HfSiC₂ (P3m1, trigonal) by PBE0 → computed direct gap E_g,dir 2.789 eV
Ca3NSb (Pm-3m), -3% biaxial strain in the (111) plane by DFT (r2SCAN) → hole eff. mass (directional harmonic avg.) 0.196 m₀, elastic strain energy 20.12 meV/atom, average of the two in-plane principal stresses (tension taken as positive) -5.005 GPa
Hf₂TiC₃ (P-3m1, trigonal) by DFT-PBEsol → DOS near E_F (about ±0.2 eV) 0.147 states/eV per atom, Voigt–Reuss–Hill shear modulus 185.3 GPa, VRH Young's modulus 446.2 GPa, elastic constant C11 493.3 GPa, elastic constant C12 124.6 GPa, elastic constant C13 137.4 GPa
Cu, at 3 GPa by DFT-PBEsol → elastic constant C44 98.43 GPa, ν_H 0.344, polycrystalline longitudinal elastic wave velocity v_l 5.273 km s⁻¹, S-wave velocity of the polycrystalline material 2.571 km s⁻¹, Debye temperature from elastic constants 384.8 K; vs lab value: Cu (A1 (fcc), Fm-3m) at ambient pressure: transverse speed of sound = 2320 m/s, or 2.32 km/s; Cu (Fm-3m): C44 = 75.4 GPa (at room temperature, by averaging published measurements, on single crystals); Cu (Fm-3m) at ambient pressure: Poisson's ratio = 0.33 (polycrystal, cast), longitudinal speed of sound = 4760 m/s (298 K, annealed); Cu (fcc, Fm-3m) at ambient pressure: Debye temperature = 315 K (298 K)
delafossite CuInO₂ by DFT-PBEsol → V/N 13.6 Å³ per atom; vs lab value: volume = 13.60 Å³/atom (diffraction)
gamma-TiAl (P4/mmm), +3% biaxial strain in the (001) plane by PET-OMAD-S (machine-learned potential) → V/N 16.1 Å³ per atom
loellingite FeAs₂ by PET-OMAD-S (machine-learned potential) → V/N 14.8 Å³ per atom; vs lab value: volume = 15.19 Å³/atom (diffraction)
TaWN (P3m1, trigonal) by DFT (r2SCAN) → elastic constant C13 306.0 GPa, elastic constant C33 401.2 GPa, elastic constant C44 24.17 GPa, direction-averaged Drude plasma frequency 7.207 eV, ab-plane unscreened plasma frequency 6.804 eV, free-carrier plasma energy in the c direction 7.952 eV
rorisite (CaFCl) (P4/nmm), -3% biaxial strain in the (001) plane by DFT (r2SCAN) → elastic strain energy 8.263 meV/atom, average of the two in-plane principal stresses (tension taken as positive) -2.442 GPa
Mg₂SiGeO₆ (R3, rhombohedral) by rigid-ion Morse (force field) → V/N 9.6 Å³ per atom
rock-salt ZrN (Fm-3m, cubic) by DFT-PBEsol → DOS near E_F (about ±0.4 eV) 0.323 states/eV per atom, direction-averaged Drude plasma frequency 8.927 eV, orientation-averaged ρλ product 6.540 10⁻¹⁶ Ω m²; vs lab value: ZrN (Fm-3m): plasma energy = 7.66 eV (film, 295 K, Drude-Lorentz fit to published optical spectra)
CaF2 (Fm-3m), +1.5% uniaxial strain along [001] by PBEsol+D3(BJ) → V/N 13.1 Å³ per atom; vs lab value: unstrained CaF2 (Fm-3m): volume = 13.59 Å³/atom (diffraction)
RuPtAgAl (F-43m, cubic) by DFT-PBEsol → enthalpy of formation -0.15 eV/atom
In₂GaP₃ (I-4m2, tetragonal) by DFT-PBEsol → S-wave velocity of the polycrystalline material 2.834 km s⁻¹, Debye temperature from elastic constants 328.0 K
Cs₃BrCl₂ (P-3m1, trigonal) by DFT-PBEsol → enthalpy of formation -1.96 eV/atom
RuIr (P4/mmm, tetragonal) by DFT-PBEsol → ρ 17.79 g/cm3, mean NN distance 2.683 angstrom, mean nearest-neighbour (NN) distance of iridium for a coordination number of 12 2.685 angstrom, mean nearest-neighbour (NN) distance of ruthenium for a coordination number of 12 2.685 angstrom